First-principles data

With HSE06 hybrid DFT, we obtain for NbMoCN [R3m, No. 160] (at 5 GPa) a lowest optical phonon at the zone centre (negative if imaginary) of 174.9 cm⁻¹.

Calculations on Hf3Si2 [P4/mbm, No. 127] (-0.5% biaxial strain parallel to (001)) with r2SCAN meta-GGA yield a strain normal to the (001) plane of 0.431 %.

Calculations on Al6PAs5 [C222] (-1.5% biaxial strain in the (001) plane) with GFN1-xTB (tight binding) yield an energy relative to the unstrained cell of 2.620 meV/atom and a mean in-plane stress, positive in tension of -1.323 GPa.

In experiments on Mg0.5Zn0.5O (alloy), the band gap is 4.5 eV (film, metastable solid solution). Calculations on ordered Mg0.5Zn0.5O [R3m, No. 160] (-2% biaxial strain parallel to (0001)) with HSE06@PBE yield a calculated band gap of 3.50 eV.

Calculations on LuGe2NbO8 [I-4] with CAM-B3LYP yield a volume of 10.4 Å³/atom.

Calculations on Ta2NbMoC3 [R3m, No. 160] with SG4 yield a density of states within about 0.2 eV of the Fermi level of 0.446 states/eV per atom.

Calculations on Sr2LaAl9 [R-3m, No. 166] with PET-OMat-S (machine-learned potential) yield a lowest optical phonon at the zone centre (negative if imaginary) of 80.33 cm⁻¹.

With GFN1-xTB (tight binding), we obtain for SiC [P42/mnm] (-1.6% biaxial strain in the (001) plane) an energy relative to the unstrained cell of 7.349 meV/atom and a mean in-plane stress, positive in tension of -6.261 GPa.

Calculations on La2GaFeO6 [R-3] with LDA (VWN) (remark: not the ground state) yield a net moment of 0.50 μB/atom.

With r2SCAN meta-GGA, we obtain for Zr2CN [I41/amd] a phonon-limited resistivity at 300 K of 13.8 μΩ cm.

With DFT-LDA, we obtain for SrPdP [I41md] (-1.5% uniaxial strain along [100], other dimensions held) a density of states within about 0.2 eV of the Fermi level of 0.404 states/eV per atom, an energy relative to the unstrained cell of 1.967 meV/atom and a uniaxial stress, positive in tension of -2.074 GPa.

Calculations on PbZrO3 [R-3c, No. 167] (at the lattice parameters of BaZrO3) with GW (G0W0 from HSE06) yield a calculated smallest direct gap of 3.774 eV.

Calculations on Ag2HgPbS2Te2 [Fmm2] with PET-OMAD-S (machine-learned potential) yield a shear modulus (Hill average) of 8.23 GPa, a Young's modulus (Hill average) of 23.29 GPa, a Poisson's ratio (Hill average) of 0.415, a longitudinal speed of sound in a polycrystal of 2.891 km/s, a transverse speed of sound in a polycrystal of 1.103 km/s and an elastic Debye temperature of 121.3 K.

Calculations on Sr2AuSb [Fm-3m] with PET-OMAD-S (machine-learned potential) yield a shear modulus (Hill average) of 24.11 GPa, a Young's modulus (Hill average) of 60.63 GPa, an elastic constant C11 of 85.12 GPa, an elastic constant C12 of 19.97 GPa, an elastic constant C44 of 19.68 GPa and a Poisson's ratio (Hill average) of 0.258.

Calculations on TiTa2Ru5Al2 [P4/mmm, No. 123] with r2SCAN+SOC yield an energy of formation of -0.71 eV/atom.

With WC, we obtain for Zr2TiAu [P4/mmm, No. 123] a density of states within about 0.2 eV of the Fermi level of 0.849 states/eV per atom and a mean Fermi velocity of 2.727 10⁵ m/s.

With PET-OMAD-S (machine-learned potential), we obtain for Ag2AlBSe4 [I-4, No. 82] a shear modulus (Hill average) of 17.07 GPa, a Young's modulus (Hill average) of 47.31 GPa, an elastic constant C11 of 92.14 GPa, an elastic constant C12 of 62.03 GPa, an elastic constant C13 of 58.02 GPa and an elastic constant C33 of 82.33 GPa.

With DFT (PBEsol), we obtain for In5P2As2Sb [I-4m2] (remark: without LO-TO splitting) a top optical phonon of 302 cm-1.

With PET-MAD-S 1.6 (machine-learned potential), we obtain for ordered Hg0.5Zn0.5S [Pna21, No. 33] a shear modulus (Hill average) of 21.76 GPa, a Young's modulus (Hill average) of 58.64 GPa, a Poisson's ratio (Hill average) of 0.348, a longitudinal speed of sound in a polycrystal of 3.918 km/s, a transverse speed of sound in a polycrystal of 1.894 km/s and an elastic Debye temperature of 224.2 K.

With MACE-MPA-0 (machine-learned potential), we obtain for Rb3RhH6 [Fm-3m, No. 225] (uniaxial strain ε = -1.6% along [110]) an energy relative to the unstrained cell of 0.421 meV/atom and a uniaxial stress, positive in tension of -0.531 GPa.

Calculations on Ta3Pd2 [I4/mmm, No. 139] (+1% biaxial strain parallel to (001)) with EAM (force field) yield an energy relative to the unstrained cell of 1.285 meV/atom and a mean in-plane stress, positive in tension of 1.196 GPa.

Calculations on MgCa3O4 [Pmmm, No. 47] with r2SCAN meta-GGA yield a volume of 12.8 Å³/atom.

With r2SCAN meta-GGA, we obtain for In2Al2AsBi3 [P-4m2, No. 115] (at the lattice parameters of In2Al2AsSb3) a mean distance to the nearest neighbour of 2.671 Å and a mean distance from the Bi site to its 4 nearest neighbours of 2.769 Å.

As measured, unstrained NiSi2 (Fm-3m) has a plasma energy of 4.6 eV (Drude fit to optical constants). As measured, unstrained NiSi2 (Fm-3m) has a plasma energy of 4.6 eV. With r2SCAN meta-GGA, we obtain for NiSi2 [Fm-3m, No. 225] (-1% biaxial strain parallel to (001)) a density of states within about 0.2 eV of the Fermi level of 0.270 states/eV per atom, a mean Fermi velocity of 6.582 10⁵ m/s, a Drude plasma energy (mean over directions) of 5.325 eV, a Drude plasma energy (in the basal plane) of 5.241 eV, a Drude plasma energy (along c) of 5.490 eV and a resistivity times mean free path, ρλ (mean over directions) of 13.89 10⁻¹⁶ Ω m².